Relaxed structures from a DFT study of Cr on Hf's site in HfO2 (P21/c)

They can include metastable forms, forms that only their symmetry keeps from distorting, and reference structures, such as a clean host or a free molecule. Many lattices were held, and may come from another functional.

A supercell with the defect (1 Cr, 23 Hf and 48 O atoms, charge -1, net moment 3 μB), relaxed in r2SCAN:
72
Lattice="5.95 -5.1583 -5.2013 5.95 5.1583 -5.2013 9.3195 0 5.1823" pbc="T T T"
Cr 12.882 0.129 -8.676
O 11.242 1.296 -7.933
O 11.762 -1.318 -7.688
O 13.541 0.845 -6.992
O 8.43 0.87 -6.979
Hf 10.16 -0.216 -6.73
Hf 15.259 -0.225 -6.728
Hf 7.248 -2.842 -6.257
Hf 7.259 2.401 -6.272
O 8.967 -1.731 -5.997
O 14.082 -1.723 -6.009
O 8.994 3.437 -6.013
O 10.789 1.246 -5.329
O 15.879 1.251 -5.32
O 11.272 -1.263 -5.097
O 6.194 -1.217 -5.089
O 16.389 -1.247 -5.095
O 6.203 3.992 -5.081
O 7.935 -3.502 -4.371
O 7.999 1.732 -4.387
O 13.094 1.704 -4.42
Hf 9.644 -2.408 -4.129
Hf 14.825 -2.365 -4.129
Hf 9.718 2.805 -4.124
Hf 14.801 2.799 -4.133
Hf 6.829 0.229 -3.687
Hf 11.917 0.203 -3.702
Hf 17.015 0.224 -3.681
O 8.54 -0.857 -3.417
O 13.639 -0.87 -3.42
O 18.722 -0.87 -3.405
O 8.571 4.289 -3.395
O 10.35 -3.839 -2.721
O 5.276 1.349 -2.713
O 10.362 1.324 -2.733
O 15.447 1.334 -2.725
O 5.778 -1.333 -2.496
O 10.842 -1.335 -2.502
O 15.934 -1.339 -2.496
O 10.872 3.824 -2.498
O 12.647 -4.294 -1.816
O 2.497 0.854 -1.805
O 7.573 0.86 -1.79
O 12.675 0.878 -1.827
Hf 4.205 -0.222 -1.531
Hf 9.291 -0.216 -1.533
Hf 14.382 -0.217 -1.527
Hf 6.403 -2.813 -1.118
Hf 11.498 -2.79 -1.092
Hf 6.406 2.37 -1.079
Hf 11.523 2.365 -1.092
O 8.124 -1.729 -0.83
O 13.169 -1.668 -0.814
O 13.22 3.469 -0.818
O 14.891 -3.773 -0.279
O 4.841 1.244 -0.116
O 9.952 1.256 -0.144
O 15.021 1.281 -0.132
O 5.345 -1.257 0.099
O 10.415 -1.247 0.098
O 12.229 -3.44 0.798
O 7.154 1.715 0.801
O 12.27 1.723 0.779
Hf 13.993 -2.412 1.051
Hf 13.999 2.856 1.055
Hf 5.978 0.216 1.507
Hf 11.106 0.216 1.485
O 7.69 -0.862 1.777
O 12.801 -0.876 1.774
O 9.532 1.309 2.427
O 10.003 -1.326 2.69
Hf 8.453 -0.179 3.681

A supercell with the defect (1 Cr, 47 Hf and 96 O atoms, charge -1, net moment 3 μB), relaxed in r2SCAN:
144
Lattice="-4.2297 10.3166 -5.1886 -4.2297 -10.3166 -5.1886 -6.8102 0 10.3962" pbc="T T T"
Cr -7.473 0.128 -8.653
O -9.111 1.299 -7.909
O -8.592 -1.322 -7.671
O -6.829 -4.289 -6.977
O -6.819 0.843 -6.963
Hf -10.177 -0.203 -6.724
Hf -7.993 -2.791 -6.266
Hf -8 2.35 -6.296
O -6.275 -1.724 -5.983
O -6.279 3.428 -6.007
O -4.612 -8.941 -5.438
O -4.48 -3.901 -5.296
O -9.565 1.257 -5.302
O -4.473 1.253 -5.297
O -4.474 6.424 -5.297
O -9.067 -1.244 -5.077
O -7.262 -3.436 -4.366
O -7.266 1.719 -4.385
O -7.25 6.894 -4.37
Hf -5.51 -7.57 -4.118
Hf -10.634 -2.367 -4.11
Hf -5.544 -2.363 -4.101
Hf -5.552 2.794 -4.112
Hf -5.5 8.006 -4.116
Hf -8.415 -4.953 -3.664
Hf -3.348 -4.943 -3.672
Hf -8.431 0.218 -3.669
Hf -3.338 0.218 -3.667
Hf -8.424 5.388 -3.673
Hf -3.343 5.384 -3.671
O -6.708 -6.027 -3.395
O -11.796 -0.863 -3.399
O -6.715 -0.855 -3.397
O -6.715 4.303 -3.405
O -9.995 -3.832 -2.696
O -4.905 -3.83 -2.697
O -9.997 1.33 -2.698
O -4.922 1.334 -2.705
O -4.906 6.503 -2.701
O -4.407 -6.494 -2.483
O -9.498 -1.332 -2.477
O -4.415 -1.329 -2.478
O -9.504 3.829 -2.471
O -4.417 3.836 -2.483
O -7.693 -4.304 -1.771
O -2.607 -4.302 -1.775
O -12.78 0.849 -1.784
O -7.701 0.858 -1.774
O -2.632 0.853 -1.785
O -7.695 6.014 -1.777
Hf -5.972 -5.379 -1.517
Hf -11.07 -0.219 -1.505
Hf -5.979 -0.212 -1.508
Hf -5.976 4.949 -1.512
Hf -8.865 -2.798 -1.067
Hf -3.756 -2.789 -1.063
Hf -8.872 2.368 -1.061
Hf -3.771 2.371 -1.072
Hf -8.857 7.521 -1.068
O -7.146 -6.873 -0.797
O -12.22 -1.73 -0.799
O -7.144 -1.726 -0.802
O -2.049 -1.708 -0.81
O -7.151 3.441 -0.803
O -2.094 3.479 -0.801
O -7.134 8.593 -0.812
O -10.427 -3.913 -0.096
O -5.333 -3.904 -0.101
O -10.432 1.24 -0.095
O -5.346 1.253 -0.104
O -10.428 6.4 -0.094
O -5.329 6.408 -0.106
O -9.931 -6.409 0.124
O -4.838 -6.404 0.113
O -9.925 -1.254 0.124
O -4.844 -1.246 0.118
O -9.954 3.892 0.131
O -4.855 3.912 0.118
O -8.117 -8.597 0.811
O -13.218 -3.428 0.831
O -8.126 -3.443 0.829
O -8.127 1.721 0.823
O -3.049 1.73 0.818
O -8.126 6.874 0.82
O -13.283 1.652 0.854
Hf -6.401 -7.518 1.085
Hf -11.504 -2.357 1.099
Hf -6.407 -2.369 1.09
Hf -11.577 2.744 1.1
Hf -6.411 2.798 1.088
Hf -9.297 -4.952 1.537
Hf -9.294 0.214 1.527
Hf -4.198 0.219 1.522
Hf -9.311 5.365 1.532
O -7.58 -6.028 1.809
O -12.645 -0.867 1.823
O -7.571 -0.856 1.791
O -2.483 -0.856 1.792
O -12.673 4.3 1.808
O -7.584 4.302 1.795
O -10.854 -3.83 2.503
O -5.77 -3.832 2.498
O -10.853 1.318 2.505
O -5.765 1.329 2.489
O -10.867 6.491 2.503
O -10.375 -6.503 2.726
O -10.344 -1.335 2.723
O -5.272 -1.331 2.713
O -10.375 3.824 2.726
O -5.279 3.829 2.714
O -10.357 8.989 2.712
O -8.56 -4.316 3.432
O -8.554 0.857 3.42
O -3.457 0.861 3.409
O -8.569 6.022 3.422
Hf -11.929 -5.383 3.7
Hf -6.847 -5.396 3.704
Hf -11.912 -0.227 3.693
Hf -6.836 -0.217 3.682
Hf -11.925 4.947 3.695
Hf -6.849 4.952 3.683
Hf -9.72 -2.801 4.129
Hf -9.723 2.367 4.125
Hf -4.628 2.363 4.114
Hf -9.732 7.557 4.138
Hf -9.752 -8.008 4.157
O -8.029 -6.9 4.416
O -7.999 -1.728 4.389
O -8.003 3.437 4.39
O -6.191 1.25 5.075
O -10.794 -6.389 5.32
O -10.784 -1.252 5.321
O -5.701 -1.253 5.306
O -10.795 3.917 5.32
O -10.788 9.139 5.322
O -8.987 -3.435 6.023
O -8.987 1.729 6.018
Hf -7.271 -2.356 6.29
Hf -7.263 2.795 6.285
Hf -5.053 0.214 6.705
O -8.433 -0.851 6.986
O -8.436 4.304 6.986
O -6.61 1.31 7.648
Hf -7.683 -0.184 8.902

A supercell with the defect (1 Cr, 23 Hf and 48 O atoms, charge -1, net moment 3 μB), relaxed in HSE06:
72
Lattice="5.9533 -5.1465 -5.1997 5.9533 5.1465 -5.1997 9.3196 0 5.1751" pbc="T T T"
Cr 12.892 0.126 -8.667
O 11.255 1.291 -7.932
O 11.76 -1.313 -7.683
O 8.442 0.878 -6.988
O 13.554 0.852 -7.003
Hf 10.163 -0.217 -6.729
Hf 15.264 -0.225 -6.729
Hf 7.253 -2.836 -6.253
Hf 7.264 2.394 -6.267
O 8.963 -1.718 -5.983
O 14.079 -1.708 -5.996
O 8.991 3.438 -5.998
O 10.802 1.243 -5.329
O 15.892 1.248 -5.322
O 11.268 -1.264 -5.094
O 6.189 -1.216 -5.085
O 16.386 -1.247 -5.094
O 6.198 3.979 -5.078
O 7.943 -3.505 -4.38
O 8.01 1.714 -4.398
O 13.105 1.686 -4.432
Hf 9.645 -2.405 -4.13
Hf 14.827 -2.362 -4.132
Hf 9.719 2.797 -4.124
Hf 14.803 2.791 -4.135
Hf 6.833 0.227 -3.683
Hf 11.922 0.201 -3.7
Hf 17.022 0.222 -3.682
O 8.535 -0.869 -3.403
O 13.634 -0.882 -3.407
O 18.721 -0.88 -3.396
O 8.567 4.267 -3.382
O 10.36 -3.834 -2.723
O 5.286 1.343 -2.712
O 10.372 1.318 -2.735
O 15.458 1.328 -2.728
O 5.773 -1.329 -2.493
O 10.837 -1.332 -2.5
O 15.93 -1.335 -2.498
O 10.868 3.815 -2.497
O 12.657 -4.273 -1.83
O 2.505 0.862 -1.814
O 7.583 0.869 -1.803
O 12.685 0.886 -1.841
Hf 4.204 -0.223 -1.531
Hf 9.292 -0.217 -1.535
Hf 14.383 -0.218 -1.531
Hf 6.407 -2.809 -1.116
Hf 11.502 -2.784 -1.092
Hf 6.408 2.363 -1.077
Hf 11.527 2.358 -1.092
O 8.117 -1.714 -0.818
O 13.164 -1.654 -0.803
O 13.214 3.472 -0.808
O 14.896 -3.76 -0.29
O 4.848 1.241 -0.117
O 9.962 1.253 -0.148
O 15.031 1.279 -0.137
O 5.338 -1.257 0.101
O 10.409 -1.247 0.097
O 12.238 -3.445 0.782
O 7.163 1.697 0.787
O 12.279 1.706 0.764
Hf 13.993 -2.408 1.044
Hf 14 2.848 1.048
Hf 5.979 0.214 1.508
Hf 11.108 0.214 1.483
O 7.683 -0.873 1.787
O 12.795 -0.887 1.783
O 9.54 1.303 2.421
O 9.996 -1.323 2.688
Hf 8.451 -0.18 3.675

A supercell with the defect (1 Cr, 23 Hf and 48 O atoms, charge -1, net moment 3 μB), relaxed in PBEsol:
72
Lattice="5.9388 -5.1564 -5.1834 5.9388 5.1564 -5.1834 9.2859 0 5.1461" pbc="T T T"
Cr 12.856 0.135 -8.64
O 11.216 1.291 -7.898
O 11.746 -1.317 -7.673
O 13.502 0.828 -6.96
O 8.406 0.852 -6.937
Hf 10.143 -0.223 -6.709
Hf 15.229 -0.231 -6.713
Hf 7.227 -2.85 -6.232
Hf 7.237 2.394 -6.247
O 8.952 -1.748 -5.99
O 14.057 -1.74 -6.012
O 8.981 3.419 -6.009
O 10.756 1.244 -5.305
O 15.831 1.246 -5.302
O 11.248 -1.261 -5.093
O 6.189 -1.22 -5.079
O 16.353 -1.245 -5.098
O 6.199 3.988 -5.071
O 7.971 1.747 -4.357
O 13.053 1.717 -4.4
O 7.91 -3.494 -4.338
Hf 9.624 -2.403 -4.118
Hf 14.791 -2.36 -4.127
Hf 9.697 2.81 -4.116
Hf 14.768 2.803 -4.13
Hf 6.806 0.233 -3.675
Hf 11.88 0.207 -3.697
Hf 16.963 0.229 -3.68
O 13.611 -0.852 -3.434
O 18.676 -0.856 -3.423
O 8.525 -0.84 -3.424
O 8.549 4.306 -3.405
O 10.318 -3.837 -2.708
O 10.329 1.326 -2.721
O 15.398 1.337 -2.718
O 5.257 1.352 -2.695
O 5.768 -1.336 -2.498
O 10.816 -1.341 -2.513
O 15.896 -1.342 -2.509
O 10.845 3.82 -2.508
O 12.603 -4.312 -1.804
O 2.485 0.837 -1.784
O 7.543 0.84 -1.773
O 12.63 0.858 -1.818
Hf 4.2 -0.227 -1.528
Hf 9.27 -0.222 -1.536
Hf 14.346 -0.225 -1.537
Hf 6.379 -2.817 -1.117
Hf 11.458 -2.796 -1.098
Hf 6.383 2.364 -1.079
Hf 11.484 2.358 -1.098
O 8.109 -1.746 -0.85
O 13.139 -1.687 -0.84
O 13.191 3.449 -0.846
O 14.841 -3.78 -0.285
O 4.821 1.241 -0.11
O 9.917 1.252 -0.144
O 14.97 1.273 -0.138
O 5.335 -1.255 0.084
O 10.39 -1.246 0.076
O 12.183 -3.422 0.797
O 7.124 1.731 0.807
O 12.227 1.737 0.775
Hf 13.956 -2.409 1.031
Hf 13.963 2.86 1.033
Hf 5.952 0.221 1.494
Hf 11.067 0.221 1.466
O 12.771 -0.86 1.735
O 7.672 -0.846 1.744
O 9.497 1.311 2.415
O 9.976 -1.328 2.656
Hf 8.429 -0.186 3.652
